Computed values

Task: estimate the r²SCANh result for ferroelectric LiNbO3 (space group R3c).
Answer: elastic stiffness c33 248 GPa, elastic stiffness c44 60.9 GPa and elastic stiffness c66 74.6 GPa
Experiment gives LiNbO3 (R3c) a C33 of 234.18 GPa (single crystal, constant field), a C44 of 60 GPa (single crystal) and a C66 of 72.8 GPa (single crystal).

Q: What does revPBE+D3 give for hexagonal close-packed Mg?
A: The elastic stiffness c33 is 80.9 GPa, the elastic stiffness c44 is 23.7 GPa and the elastic stiffness c66 is 21.0 GPa.
Experiment gives it a C33 of 59.4 GPa (hexagonal, single crystal), a C44 of 16.4 GPa (hcp, single crystal) and a C66 of 16.9 GPa (hexagonal, single crystal, 298 K).

Q: What does revTPSS give for BiCuOSe (space group P4/nmm)?
A: The elastic stiffness c33 is 95.9 GPa, the elastic stiffness c44 is 36.7 GPa and the elastic stiffness c66 is 48.8 GPa.

Q: What does r²SCAN+D3 give for B1 YS?
A: The elastic stiffness c33 is 256 GPa, the elastic stiffness c44 is 26.8 GPa and the elastic stiffness c66 is 26.8 GPa.
In the lab, it shows a C44 of 30 GPa.